Calculated properties

kusachiite (bismuth cuprate) | DFT (r2SCAN) | largest local moment 0.62 Bohr magnetons | saturation magnetisation μ_0M_s 0.00 T | energy change from FM to the most stable non-FM ordering -11 meV per magnetic atom [expt.: ordered moment 0.93 μB (for Cu, 1.5 K, neutron powder diffraction)]
Al10 Re2 Th1 (space group Cmcm, #63) | G0W0 from r2SCAN | G0W0 quasiparticle lifetime of electrons 2 eV above the Fermi level 10.2 fs | inelastic mean free path (IMFP) of 2 eV electrons from G₀W₀ 2.0 nm | inelastic mean free path (IMFP) of 5 eV electrons from G₀W₀ 0.6 nm | τh at 2 eV (G₀W₀) 6.3 fs | hot-hole inelastic mean free path λh at 2 eV from one-shot GW 1.41 nm
Sc2Te3 (space group R-3m) | hybrid DFT (HSE06) | atomic volume 32 A^3/atom [expt.: Sc2Te3 (Fddd): volume 29.41 Å³/atom (298 K, diffraction)]
silver hexachlororhenate(IV) (space group R-3, #148) | r2SCAN+rVV10 | magnetic moment per atom 0.0 μB per atom
Sc3AsTe3 (space group P21/m) | DFT (r2SCAN) (remark: without scattering by electrons) | κ_lat along the a axis at 300 K from the phonon Boltzmann equation in r2SCAN 2.96 W/(m·K) | κ_lat,b (300 K, BTE, r2SCAN) 5.64 W/(m·K) | c-axis κ_lat at 300 K from first-principles Boltzmann transport (r²SCAN) 3.07 W/(m·K) | mean κ_lat at 300 K with no phonon–isotope scattering (r2SCAN phonon BTE) 3.96 W/(m·K) | r2SCAN-BTE phonon thermal conductivity at 300 K, maximised over all directions 5.64 W/(m·K)
Ca1 Ga2 Ge1 N4(110) surface (space group I-42m, #121) | DFT (r2SCAN) | E_surf 1.6 J/m^2
Co1 Mn3 Si4 (space group R3, #146) | OFR2 | heat of formation -0.4 eV/atom
NaBi2FeO6 (space group R3), (10-14) surface | r2SCAN+U (remark: may be polar) | E_surf 0.8 J/m^2
Mg1 Ru4 Sc3 (space group Im-3m, #229) | DFT (r2SCAN) | modulus of rigidity (G) 56 GPa | modulus of elasticity 149 GPa
Sc4CoGe8 (space group Pmm2) | DFT (r2SCAN) | modulus of rigidity (G) 56 GPa | modulus of elasticity 138 GPa
Cd1 In1 Sb1 Te1 (space group R3m, #160) | r2SCAN+rVV10 | density ρ 5.70 g/cm³ | energy above the lowest-energy combination of other phases 18 meV per atom | energy of cohesion 2.64 eV/atom
Cd1 Hf3 N1 (space group Cmcm, #63) | r2SCAN, intrinsic part, bands filled at 300 K | r2SCAN spin Hall conductivity with spin polarization parallel to the spin current 76 ħ/e S/cm | spin Hall conductivity (r2SCAN) -58 ħ/e S/cm